First-principles data

- TaNb3S4Se4 (P3m1, no. 156), +3.6% biaxial strain in the (0001) plane, other dimensions held: GFN1-xTB (tight binding) (remark: doubtful: the average over energy may be far from the value at the Fermi level itself, and can even change the other way) D(E) averaged from about 0.4 eV below to about 0.4 eV above E_F 0.968 states/eV per atom
- IrTe2 (C2/m, no. 12), +1% biaxial strain in the (001) plane: PET-MAD-S 1.6 (machine-learned potential) E_strain 2.547 meV/atom, average of the two in-plane principal stresses (tension taken as positive) 1.639 GPa
- Ti2NbN3 (I4/mmm), +2.4% biaxial strain in the (001) plane: DFT (PBEsol) strain perpendicular to the (001) plane -0.918 %
- W4SeS7 (R3m, no. 160), -0.5% biaxial strain in the (0001) plane: GFN1-xTB (tight binding) E_strain 0.643 meV/atom, average of the two in-plane principal stresses (tension taken as positive) -1.208 GPa
- CaMg4Y (P-6m2), -0.8% biaxial strain in the (0001) plane: PET-OMat-S (machine-learned potential) volume 26.7 Å3/atom
- fluorite ThO2, +1.8% shear strain between [001] and [110]: r2SCAN meta-GGA (remark: without LO-TO splitting) highest phonon wavenumber at q = 0 (without LO–TO splitting) 452 cm^-1 [experiment: unstrained ThO2 (Fm-3m): highest zone-centre phonon 465.7 cm⁻¹ (Raman)]
- AuBiP2O7 (C2, no. 5): DFT (PBEsol) volume 14.1 Å3/atom
- Hg2SSe (Cm): PET-MAD-S 1.6 (machine-learned potential) bulk modulus B 50 GPa